## In2AlP2Sb [I-4m2], +1.5% biaxial strain in the (001) plane
DFT (PBE) results
strain normal to the (001) plane: -1.642 %

## YSnSbS4, sheet, on the lattice of ScSnSbS4
WC results
remark: doubtful
ionization potential: 5.42 eV

## monoclinic Ir2NiPtSi4 [Pm]
DFT (PBE) results
formation energy: -0.66 eV per atom

## TiSiC2 [P3m1], +0.8% biaxial strain in the (0001) plane
DFT (PBEsol) results
lattice constant a: 3.229 Å
lattice constant c: 20.67 Å
density: 3.559 g/cm³
mean distance to the nearest neighbour: 1.924 Å
shortest distance from Ti to its first shell of neighbours: 1.973 Å
longest distance from Ti to its first shell of neighbours: 2.090 Å

## hexagonal CoSiTi [P-62m], -2% strain applied along the [1-100] axis
MACE-MPA-0 (machine-learned potential) results
energy relative to the unstrained cell: 2.666 meV/atom
uniaxial stress, positive in tension: -3.359 GPa

## monoclinic CCrNTi [Cm], +2.4% strain applied along the [010] axis
LAK results
net magnetic moment: 0.00 μB per atom

## rhombohedral C2SiSn [R3m]
SevenNet-0 (machine-learned potential) results
bulk modulus: 186 GPa

## cubic O3SrTi [Pm-3m]
PET-OMat-S+D3(BJ) (machine-learned potential) results
lowest optical phonon at the zone centre (negative if imaginary): -79.94 cm⁻¹

## tetragonal GeMoSi [I4mm]
rVV10 results
volume: 14.8 Å³ per atom

## monoclinic CoGeNi3Si3 [Pm], under biaxial strain of +2.4% in the (001) plane, other dimensions fixed
DFT (LDA) results
density of states within about 0.2 eV of the Fermi level: 0.284 states/eV per atom
energy relative to the unstrained cell: 18.14 meV/atom
mean in-plane stress, positive in tension: 9.714 GPa

## ZrNbSi4 [Amm2]
SevenNet-0 (machine-learned potential) results
bulk modulus: 147 GPa

## tetragonal Ba2O6SnTi [P4mm], +0.5% (001) biaxial strain
PET-MAD-S 1.6 (machine-learned potential) results
volume: 13.7 Å³ per atom

## Ga3As2Sb [P3m1]
DFT (LDA) results
remark: doubtful: it includes the strain energy of another functional's geometry
formation energy: -0.22 eV per atom

## φ-AgIn2 [I4/mcm], +2.4% (100) biaxial strain
DFT (PBEsol) results
volume: 22.1 Å³ per atom
lab value: unstrained AgIn2 (I4/mcm): volume = 22.17 Å³/atom (diffraction)

## trigonal MoN2W [P3m1]
SevenNet-l3i5 (machine-learned potential) results
formation energy: -0.23 eV per atom

## orthorhombic AgI4La [Pmc21]
PET-MAD-S 1.6 (machine-learned potential) results
lowest optical phonon at the zone centre (negative if imaginary): 11.12 cm⁻¹

## PtS3SeTa, sheet, -2% equibiaxial in-plane strain
DFT (PBE) results
computed band gap: 0.00 eV

## rhombohedral O6Sc2SrZr [R32]
rigid-ion Morse (force field) results
volume: 12.8 Å³ per atom

## orthorhombic SiZr [Cmmm], using the TiSi cell parameters
DFT (PBEsol) results
mean distance to the nearest neighbour: 2.616 Å
mean distance from the Zr site to its 12 nearest neighbours: 2.721 Å

## GeS, sheet, +2.4% in-plane uniaxial strain perpendicular to the shortest lattice vector, other dimensions fixed
DFT (PBE) results
computed band gap: 1.45 eV

## orthorhombic MgSe2Zn [Pmn21]
SevenNet-0+D3(BJ) (machine-learned potential) results
remark: without LO-TO splitting
highest zone-center phonon frequency: 282 cm⁻¹

## rhombohedral Li2NbO6Ta [R-3], -2% (10-10) biaxial strain
HSE06@PBE results
computed smallest direct gap: 4.826 eV

## tetragonal BaNb2O6Pb [P4mm], +2% (001) biaxial strain
DFT (PBEsol) results
remark: doubtful
energy relative to the unstrained cell: 11.33 meV/atom

## tetragonal CuGa8Y2 [P4/mmm]
DFT (PBEsol) results
density of states within about 0.4 eV of the Fermi level: 0.373 states/eV per atom

## Ti2ZrMoS8 [C2/m]
MACE-MPA-0 (machine-learned potential) results
remark: without LO-TO splitting
highest zone-center phonon frequency: 338 cm⁻¹

## trigonal Al2GaIn3N6 [P31m]
DFT (PBEsol) results
mean electron effective mass: 0.12 electron masses

## trigonal As5Ga6Sb [P3m1]
SevenNet-l3i5 (machine-learned potential) results
volume: 24.7 Å³ per atom

## YSc2InN4 [R3m]
DFT (PBE) results
lattice constant a: 3.312 Å
lattice constant c: 31.97 Å
density: 5.735 g/cm³
mean distance to the nearest neighbour: 2.308 Å

## MnAu2 [I4/mmm]
DFT (r2SCAN) results
density of states within about 0.2 eV of the Fermi level: 0.314 states/eV per atom
mean Fermi velocity: 8.710 10⁵ m/s
spin polarisation near the Fermi level: -12.94 %
largest spin moment on one atom: 4.152 μB
lab value: ordered moment = 3.5 μB (for Mn)

## trigonal C2HfN2Ta3 [P3m1]
DFT (PBE) results
density of states within about 0.2 eV of the Fermi level: 0.443 states/eV per atom

## hexagonal GeSn [P63/mmc]
PBE+D3(BJ) results
remark: doubtful: it includes the strain energy of another functional's geometry
energy relative to the I-4m2 structure: 48.05 meV/atom

## GaAlO3 [R-3], at 4.5 GPa
DFT (PBEsol) results
volume: 9.0 Å³ per atom